DFT results

DD-r2SCANH run on C4H6N4O3S2 (space group #2), -1.5% biaxial strain in the (100) plane, other dimensions held finished: calculated band gap = 6.02 eV
r2SCAN run on SnCu2SiP4 (space group #39) finished: calculated band gap = 0.00 eV
PBEsol run on Bi2NaLiSe4 (space group #10) finished: calculated band gap = 1.01 eV
r2SCAN+rVV10 run on PdB2F8 (space group #12) (remark: doubtful: it relaxed to a cell whose proportions differ from the given one's by over 8%) finished: calculated band gap = 0.49 eV
evGW0@r2SCAN run on Sr2CuO2I (space group R-3m), -2.4% biaxial strain in the (0001) plane finished: calculated band gap = 4.19 eV
HSE06 run on GaZn2AgS4 (space group #42) finished: calculated band gap = 2.68 eV
PBEsol run on Al5Ir6Si (space group #65) finished: calculated band gap = 0.00 eV
HISS run on Co4Nb3Ge2Si2 (space group #71) finished: calculated band gap = 0.00 eV
HISS+SOC run on Hf4Te5S3 (space group Cm) (remark: doubtful: so small a gap may close between the k-points) finished: calculated band gap = 0.06 eV
HSE06 run on SnBe2GePAs3 (space group #1) finished: calculated band gap = 1.35 eV
LDA run on Ga3Te4 (space group C2/m) finished: calculated band gap = 0.00 eV
r2SCAN+rVV10 run on PdIrMnTi (space group #131) finished: calculated band gap = 0.00 eV
r2SCAN run on VNb4 (space group #87) finished: calculated band gap = 0.00 eV
r2SCAN run on AlPd2Ta (space group #194) finished: calculated band gap = 0.00 eV
rev-vdW-DF2 run on CoMn4Nb (space group #216) finished: calculated band gap = 0.00 eV
AM05 run on CuAu (space group #221), -2.4% biaxial strain in the (001) plane finished: calculated band gap = 0.00 eV
evGW@r2SCAN run on C6H8Al2O4 (space group P-1), +2% uniaxial strain along [001] finished: calculated band gap = 5.54 eV
r2SCAN run on ZrPdNi2Si4 (space group Pm) finished: calculated band gap = 0.00 eV
HSE06 run on Ti3PbO7 (space group #11) finished: calculated band gap = 3.26 eV
HSE06 run on Si6H18F2N2Pd (space group #12) (remark: doubtful: the step to a band edge, which was taken from another method's bands, may not hold here) finished: calculated band gap = 4.21 eV
DD-r2SCANH run on TiCdN2 (space group #156) finished: calculated band gap = 1.50 eV
HSE06 run on LiMgSeH (space group R-3m) finished: calculated band gap = 3.69 eV
BLYP run on Tl3AsTe3 (space group #160) finished: calculated band gap = 0.00 eV
evGW@r2SCAN run on GaCd2CuSe4 (space group #31) finished: calculated band gap = 0.99 eV
GW (G0W0@r2SCAN) run on GaSbO4 (space group C2/m), +0.75% shear strain between [010] and [001] finished: calculated band gap = 3.74 eV
HSE06 run on RbCsH2Cl4 (space group #97), at 1 GPa finished: calculated band gap = 6.82 eV
HSE06 run on AuRb4H3 (space group #69), on the lattice of Cs4AuH3 finished: calculated band gap = 2.93 eV
PBEsol run on Pd3Co (space group #166), at 10 GPa finished: calculated band gap = 0.00 eV
TM run on D019 Fe3Ga (space group P63/mmc) finished: calculated band gap = 0.00 eV
r2SCAN run on Zn4Au5Si (space group #123) finished: calculated band gap = 0.00 eV
evGW0@r2SCAN run on enargite-type Cu3PSe4 (remark: doubtful: the result may owe much to the strain of another method's geometry) finished: calculated band gap = 0.71 eV [measured: band gap 1.35 eV (optical band gap)]
HSE06 run on CoRh5 (space group #164) finished: calculated band gap = 0.00 eV